Computed values

In the lab, Mo (Im-3m) shows a band gap of 0 eV (a metal, no gap). When hexagonal Mo (molybdenum) [P6<sub>3</sub>/mmc, hexagonal] is calculated with r²SCAN-L, the theoretical band-gap energy is 0.00 eV.

We ran DFT-PBEsol on triclinic PbSnCs<sub>2</sub>Se<sub>6</sub> [P1, triclinic] ((001) in-plane biaxial strain of +1%) and found that its V/N is 35.3 Å^3/atom.

When tetragonal Lu<sub>2</sub>AsO<sub>2</sub> [I4/mmm, tetragonal] is calculated with HSEsol, the theoretical band-gap energy is 0.00 eV.

In experiments on unstrained Ni2CuSn (Fm-3m), a = 5.932 Å (diffraction). When Ni2CuSn [Fm-3m] (-2% biaxial strain in the (111) plane) is calculated with DFT-r2SCAN, the unit-cell edge length a is 5.870 Å, the crystallographic density D<sub>x</sub> is 9.848 g/cc, the avg. NN distance r<sub>NN</sub> is 2.517 Å, the shortest Sn–X distance (X in the first shell) is 2.530 Å, the longest center-to-vertex distance in the Sn coordination polyhedron is 2.579 Å and the lattice strain Δd/d<sub>0</sub> of the (111) planes is 1.630 %.

We ran DFT-PBEsol on triclinic Pt<sub>3</sub>Co<sub>3</sub>ReMn<sub>2</sub>V<sub>3</sub> [P-1, triclinic] ((100) in-plane biaxial strain of +0.75%) (remark: doubtful) and found that its magnetic moment per atom is 0.28 μ_B/atom.

When TaW2B4 [Immm] (+2.25% shear strain between [100] and [010]) is calculated with PET-MAD-S 1.6 (machine-learned potential), the strain energy is 3.807 meV atom⁻¹ and the shear stress is 5.483 GPa.

When hexagonal VKSe<sub>2</sub> [P6<sub>3</sub>/mmc, hexagonal] is calculated with SG4 (remark: without LO-TO splitting), the highest Γ-point phonon frequency is 358 1/cm.

We ran AM05 on NiAs-type BeTe [P63/mmc] and found that its density of states N(E) averaged over approximately E<sub>F</sub> ± 0.2 eV is 0.163 states/eV per atom and its mean magnitude of the group velocity on the Fermi surface is 5.800 10⁵ m/s.

Experiment gives PbSiO3 (P2/c) a volume of 14.93 Å³/atom (diffraction). When orthorhombic PbSiO<sub>3</sub> (lead(II) metasilicate) [Amm2, orthorhombic] is calculated with DFT-r2SCAN, the V/N is 12.7 Å^3/atom.

We ran DFT-HSE06 on tetragonal MnCs<sub>2</sub>F<sub>5</sub> [P4/mmm, tetragonal] ((001) in-plane biaxial strain of +1%) (remark: not the ground state) and found that its magnetic moment per atom is 0.50 μ_B/atom.

We ran DFT-PBEsol on monoclinic Bi<sub>2</sub>SbS<sub>2</sub> [C2/m, monoclinic] (same cell size and shape as Bi<sub>2</sub>AsS<sub>2</sub>) and found that its density of states N(E) averaged over approximately E<sub>F</sub> ± 0.2 eV is 0.117 states/eV per atom.

As measured, C7H4BrNO (P21) has a = 3.826, b = 9.615, c = 8.996 Å (single crystal, 100 K, single-crystal diffraction, on the paper's own axes). When monoclinic C<sub>7</sub>H<sub>4</sub>BrNO [P2<sub>1</sub>, monoclinic] (under 4 GPa pressure) is calculated with HSE06+D3, the unit-cell edge length a is 3.530 Å, the lattice parameter b is 9.103 Å, the c lattice constant is 8.565 Å, the crystallographic density D<sub>x</sub> is 2.404 g/cc, the avg. NN distance r<sub>NN</sub> is 1.227 Å and the shortest C–X distance (X in the first shell) is 1.076 Å.